Calculated properties

orthorhombic MnCoB₂ (space group Pmc2₁, No. 26) (at 8 gigapascals) was studied in HSE06 hybrid DFT (remark: doubtful: the cell isn't fully relaxed), where its net magnetic moment equals 1.1 μB/atom. In experiments on Co0.5Mn0.5B (alloy, Pnma) at ambient pressure, the saturation moment per atom is 0.4245 μB (VSM).
monoclinic FeCo₃B₄ (space group Pm, No. 6) was studied in r2SCAN meta-GGA, where its net magnetic moment equals 0.1 μB/atom.
tetragonal Ca₂FeO₃Br (space group P4/nmm, No. 129) was studied in MN15-L (remark: not the ground state), where its net magnetic moment equals 0.7 μB/atom.
Within r²SCAN+D3(BJ), KMnAs (space group P4/nmm) (remark: not the ground state) is found to have a net magnetic moment of 0.9 μB/atom.